Calculated properties

- orthorhombic GaMg2Ru (#44): r²SCAN density 5.706 g cm⁻³, average nearest-neighbor distance 2.642 Å, lattice parameter along the a axis 3.367 Å, unit-cell parameter b 4.335 Å, lattice parameter c 8.750 Å, mean distance d_avg of the 14 nearest atoms from the Ga site 2.937 Å
- tetragonal Al8Mg (#139): PBEsol density 2.643 g cm⁻³, average nearest-neighbor distance 2.834 Å, lattice parameter along the a axis 8.618 Å, lattice parameter c 4.063 Å, mean distance d_avg of the 12 nearest atoms from the Al site 2.870 Å
- monoclinic Ag2AsLiSe2Te2 (#5): r²SCAN density 5.274 g cm⁻³, average nearest-neighbor distance 2.526 Å, lattice parameter along the a axis 8.667 Å, unit-cell parameter b 11.67 Å, lattice parameter c 6.134 Å, cell angle beta (conventional cell) 133.8 degrees
- KMg2InSe2S2 (Fmm2): r²SCAN density 3.222 g cm⁻³, average nearest-neighbor distance 2.567 Å, lattice parameter along the a axis 8.994 Å, unit-cell parameter b 9.621 Å, lattice parameter c 10.12 Å, mean interatomic distance between magnesium and its 4 nearest neighbouring atoms 2.563 Å
- HfV2PtS8 (C2/m): PBEsol density 5.406 g cm⁻³, average nearest-neighbor distance 2.378 Å, lattice parameter along the a axis 11.96 Å, unit-cell parameter b 6.578 Å, lattice parameter c 6.923 Å, cell angle beta (conventional cell) 124.3 degrees
- rhombohedral Al4CoPt3 (#146): r²SCAN density 11.21 g cm⁻³, average nearest-neighbor distance 2.490 Å, lattice parameter along the a axis 6.817 Å, lattice parameter c 8.301 Å, mean interatomic distance between platinum and its 7 nearest neighbouring atoms 2.585 Å, mean interatomic distance between cobalt and its 7 nearest neighbouring atoms 2.554 Å
- tetragonal GeSi3WZr (#99): r²SCAN density 7.826 g cm⁻³, average nearest-neighbor distance 2.650 Å, lattice parameter along the a axis 3.271 Å, lattice parameter c 8.566 Å, mean distance d_avg of the 10 nearest atoms from the Zr site 2.866 Å
- ZrInSe (P4/nmm): r²SCAN density 7.216 g cm⁻³, average nearest-neighbor distance 2.825 Å, lattice parameter along the a axis 3.881 Å, lattice parameter c 8.711 Å, mean distance d_avg of the 4 nearest atoms from the In site 2.744 Å
- monoclinic AlNi3SrZn (#10): r²SCAN density 6.283 g cm⁻³, average nearest-neighbor distance 2.559 Å, lattice parameter along the a axis 5.101 Å, unit-cell parameter b 3.934 Å, lattice parameter c 5.324 Å, cell angle beta (conventional cell) 118.3 degrees
- rhombohedral AlMo3PdTi3 (#146): r²SCAN density 7.522 g cm⁻³, average nearest-neighbor distance 2.559 Å, lattice parameter along the a axis 7.056 Å, lattice parameter c 8.676 Å, mean distance d_avg of the 12 nearest atoms from the Pd site 2.794 Å
- MgSe (P42/mnm): HSE06 density 3.114 g cm⁻³, average nearest-neighbor distance 2.559 Å, lattice parameter along the a axis 7.184 Å, lattice parameter c 4.267 Å, mean distance d_avg of the 4 nearest atoms from the Se site 2.577 Å; vs experiment: MgSe (rock salt, Fm-3m): density = 4.2 g/cm³
- trigonal MoS3SnTe (#156): r2SCAN+D3(BJ) density 5.240 g cm⁻³, average nearest-neighbor distance 2.598 Å, lattice parameter along the a axis 3.281 Å, lattice parameter c 14.90 Å, mean distance d_avg of the 3 nearest atoms from the Sn site 2.512 Å
- vacancy-ordered double perovskite I6PtRb2: PBEsol density 5.433 g cm⁻³, average nearest-neighbor distance 2.952 Å, lattice parameter along the a axis 11.13 Å, mean first-shell distance at the I site 2.670 Å; vs experiment: a = 11.217 Å (diffraction)
- 2H-S2W (#194): r2SCAN+D3(BJ) density 7.638 g cm⁻³, average nearest-neighbor distance 2.404 Å, lattice parameter along the a axis 3.167 Å, lattice parameter c 12.41 Å, mean interatomic distance between sulfur and its 3 nearest neighbouring atoms 2.404 Å; vs experiment: density = 7.51 g/cm³, a = 3.16, c = 12.3 Å (C7)
- hexagonal CNbSiTi (#187): r²SCAN density 5.627 g cm⁻³, average nearest-neighbor distance 2.283 Å, lattice parameter along the a axis 3.105 Å, lattice parameter c 12.79 Å, mean distance d_avg of the 12 nearest atoms from the Si site 2.889 Å
- rhombohedral NbS8W3 (#166): r2SCAN+D3(BJ) density 6.775 g cm⁻³, average nearest-neighbor distance 2.422 Å, lattice parameter along the a axis 6.469 Å, lattice parameter c 18.28 Å, mean interatomic distance between niobium and its 6 nearest neighbouring atoms 2.456 Å, mean interatomic distance between tungsten and its 6 nearest neighbouring atoms 2.419 Å
- monoclinic In2La3S3Se3Y (#8): r²SCAN density 5.361 g cm⁻³, average nearest-neighbor distance 2.904 Å, lattice parameter along the a axis 7.563 Å, unit-cell parameter b 12.89 Å, lattice parameter c 7.222 Å, cell angle beta (conventional cell) 109.9 degrees
- rhombohedral AsGa2In2Sb3 (#160): r²SCAN density 5.506 g cm⁻³, average nearest-neighbor distance 2.665 Å, lattice parameter along the a axis 4.413 Å, lattice parameter c 43.42 Å, mean distance d_avg of the 4 nearest atoms from the In site 2.760 Å
- monoclinic BiInSe (#11): r2SCAN+D3(BJ) density 6.725 g cm⁻³, average nearest-neighbor distance 2.735 Å, lattice parameter along the a axis 6.447 Å, unit-cell parameter b 4.152 Å, lattice parameter c 7.910 Å, cell angle beta (conventional cell) 110.0 degrees
- Na2PbSe2O8 (R-3m): r²SCAN density 5.041 g cm⁻³, average nearest-neighbor distance 1.842 Å, lattice parameter along the a axis 5.579 Å, lattice parameter c 19.76 Å, mean distance d_avg of the 10 nearest atoms from the Na site 2.738 Å
- Mg2Cd3Te5 (R-3m): r²SCAN density 6.182 g cm⁻³, average nearest-neighbor distance 3.008 Å, lattice parameter along the a axis 4.267 Å, lattice parameter c 52.32 Å, mean distance d_avg of the 6 nearest atoms from the Te site 3.019 Å
- BaSr2V2O8 (R3m): HSE06 density 4.674 g cm⁻³, average nearest-neighbor distance 1.883 Å, lattice parameter along the a axis 5.705 Å, lattice parameter c 20.51 Å, mean interatomic distance between barium and its 6 nearest neighbouring atoms 2.748 Å, mean interatomic distance between strontium and its 6 nearest neighbouring atoms 2.689 Å
- hexagonal CsCuS (#194): r²SCAN density 4.973 g cm⁻³, average nearest-neighbor distance 2.740 Å, lattice parameter along the a axis 4.015 Å, lattice parameter c 10.93 Å, mean distance d_avg of the 12 nearest atoms from the Cs site 3.583 Å
- cubic B3CHf4 (#221): PBEsol density 11.86 g cm⁻³, average nearest-neighbor distance 2.368 Å, lattice parameter along the a axis 4.736 Å, mean distance d_avg of the 6 nearest atoms from the B site 2.368 Å
- orthorhombic CInTi3 (#65): r²SCAN density 5.694 g cm⁻³, average nearest-neighbor distance 2.266 Å, lattice parameter along the a axis 8.539 Å, unit-cell parameter b 11.84 Å, lattice parameter c 3.120 Å, mean distance d_avg of the 6 nearest atoms from the C site 2.110 Å
- rhombohedral CGaTi2 (#160): r²SCAN density 5.402 g cm⁻³, average nearest-neighbor distance 2.284 Å, lattice parameter along the a axis 3.059 Å, lattice parameter c 20.20 Å, mean distance d_avg of the 6 nearest atoms from the C site 2.105 Å
- tetragonal AgAlCuS4Sc (#82): r²SCAN density 3.682 g cm⁻³, average nearest-neighbor distance 2.329 Å, lattice parameter along the a axis 5.597 Å, lattice parameter c 10.70 Å, mean interatomic distance between aluminum and its 4 nearest neighbouring atoms 2.265 Å, mean interatomic distance between scandium and its 4 nearest neighbouring atoms 2.472 Å
- Sc2SnSe (R-3m): PBEsol density 5.524 g cm⁻³, average nearest-neighbor distance 2.736 Å, lattice parameter along the a axis 3.697 Å, lattice parameter c 21.91 Å, mean distance d_avg of the 6 nearest atoms from the Sc site 2.815 Å
- rhombohedral AlInS6Zn3 (#160): r2SCAN+D3(BJ) density 3.994 g cm⁻³, average nearest-neighbor distance 2.332 Å, lattice parameter along the a axis 3.744 Å, lattice parameter c 54.48 Å, mean distance d_avg of the 4 nearest atoms from the In site 2.454 Å
- rhombohedral AuLa2 (#166): r²SCAN density 7.949 g cm⁻³, average nearest-neighbor distance 3.083 Å, lattice parameter along the a axis 4.841 Å, lattice parameter c 14.66 Å, mean distance d_avg of the 6 nearest atoms from the Au site 3.083 Å
- CaLaRh2 (P4/mmm): r²SCAN density 7.460 g cm⁻³, average nearest-neighbor distance 3.005 Å, lattice parameter along the a axis 3.526 Å, lattice parameter c 6.887 Å, mean distance d_avg of the 8 nearest atoms from the La site 2.978 Å
- orthorhombic InLaS3 (#62): r²SCAN density 4.922 g cm⁻³, average nearest-neighbor distance 2.648 Å, lattice parameter along the a axis 7.353 Å, unit-cell parameter b 9.641 Å, lattice parameter c 6.661 Å, mean interatomic distance between lanthanum and its 6 nearest neighbouring atoms 2.959 Å; vs experiment: InLaS3 (orthorhombic, Pbam): density = 4.71 g/cm³ (X-ray density)